PET-OMat-S (machine-learned potential) predicts that orthorhombic InAlAsSb (Pmm2, orthorhombic) has a bulk modulus of 49 GPa.
r2SCAN+rVV10 predicts that CdSnO2 (P4mm) has a computed band gap of 0.70 eV.
DFT-PBEsol gives orthorhombic InPb$_2$VO$_6$ (Amm2, orthorhombic) (lattice parameters set to ScPb$_2$VO$_6$ values) a hole mass (harmonic mean over directions) of 0.479 m_e.
DFT (LDA) predicts that tetragonal PbAl$_2$SnO$_6$ (P4/mmm, tetragonal) has a density of 7.803 g/cm³, a mean distance to the nearest neighbour of 1.982 Å, a lattice constant a of 3.718 Å, a lattice constant c of 7.326 Å and a mean distance from the Al site to its 6 nearest neighbours of 1.854 Å.
PBE+D3 predicts that orthorhombic zinc germanium dinitride (Pna2$_1$, orthorhombic) (+2% isotropic strain within the (001) plane) has a volume of 12.1 Å³/atom. When unstrained ZnGeN2 (Pna21) is measured, the volume is 11.40 Å³/atom (diffraction).
DFT-PBE predicts that tetragonal La$_2$NiIn$_5$Ga$_5$ (I$\bar{4}$m2, tetragonal) (+1.6% isotropic strain within the (001) plane) has a strain normal to the (001) plane of -1.274 %.
PBE+D3(BJ) gives trigonal ordered MoS$_{1.5}$Te$_{0.5}$ (P3m1, trigonal) (uniaxial strain ε = +0.75% along [0001]) a lowest optical phonon at the zone centre (negative if imaginary) of 32.90 cm⁻¹.
DFT-PBEsol predicts that monoclinic FeMnO$_2$ (C2/m, monoclinic) has a volume of 9.9 Å³/atom.
DFT-HSE06 gives B2 cobalt monosilicide a largest spin moment on one atom of 1.034 μB.
DFT-PBE predicts that a sheet of BiSbS$_3$ (under an in-plane biaxial strain of +6%) (remark: doubtful) has an electron affinity of 5.93 eV.
DFT (LDA) gives trigonal ordered In$_{0.5}$Al$_{0.5}$N (P3m1, trigonal) (20 GPa) a computed band gap of 1.29 eV. In the lab, In0.5Al0.5N (alloy, wurtzite, P63mc) shows an optical gap of 2.56 eV (film, sputtered on sapphire, degenerate n-type 10^20-10^21 cm-3, Burstein-Moss shifted).
PET-OMAD-S (machine-learned potential) gives L1₁-ordered PtCu (9 GPa) a volume of 12.9 Å³/atom.
DFT-PBE gives orthorhombic Ta$_3$Mo$_2$C$_5$ (Immm, orthorhombic) (+2% isotropic strain within the (100) plane) a volume of 11.2 Å³/atom.
DFT-r2SCAN gives rhombohedral CdIn$_4$As$_4$S (R3m, rhombohedral) (+1.5% isotropic strain within the (10$\bar{1}$0) plane) an energy relative to the unstrained cell of 3.892 meV/atom and a mean in-plane stress, positive in tension of 1.508 GPa.
DFT-PBEsol predicts that NaTa3O8 (Pmmn) (-1.2% uniaxial strain along [010]) has a lattice constant a of 3.804 Å, a lattice constant b of 8.659 Å, a lattice constant c of 10.36 Å, a density of 6.752 g/cm³, a mean distance to the nearest neighbour of 1.904 Å and a shortest distance from Ta to its first shell of neighbours of 1.771 Å.
DFT-r2SCAN predicts that TiCo (Pm-3m) (remark: not the ground state) has a volume of 13.3 Å³/atom.
DFT-r2SCAN predicts that orthorhombic Li$_2$MnNiO$_3$ (P2$_1$2$_1$2$_1$, orthorhombic) has a largest spin moment on one atom of 4.330 μB.
DFT-PBEsol predicts that RbOs2O6 (Fd-3m) has a formation energy of -1.26 eV/atom.
MS2 predicts that trigonal MgZn$_2$Se$_3$ (P3m1, trigonal) has a computed smallest direct gap of 1.791 eV.
DFT-PBE gives tetragonal HfNbN$_2$ (P4/mmm, tetragonal) a lowest optical phonon at the zone centre (negative if imaginary) of 99.60 cm⁻¹.
DFT-r2SCAN gives KLiH2S2 (P-4m2) (at 4 GPa) (remark: doubtful) a hole mass (harmonic mean over directions) of 2.491 m_e.
PBE+D3(BJ) predicts that monoclinic H$_4$CaMgO$_4$ (C2/m, monoclinic) has a density of 2.372 g/cm³, a mean distance to the nearest neighbour of 1.222 Å, a lattice constant a of 10.98 Å, a lattice constant b of 3.355 Å, a lattice constant c of 5.876 Å and a β of the conventional cell of 121.1 °.
PBE+U predicts that cubic CaNi$_3$Mn$_4$O$_{12}$ (Im$\bar{3}$, cubic) has a volume of 9.8 Å³/atom.
PET-MAD-S 1.6 (machine-learned potential) predicts that trigonal CuHfN$_2$ (P3m1, trigonal) has an elastic constant C44 of 32.51 GPa, a Poisson's ratio (Hill average) of 0.350, a longitudinal speed of sound in a polycrystal of 5.563 km/s, a transverse speed of sound in a polycrystal of 2.669 km/s and an elastic Debye temperature of 395.7 K.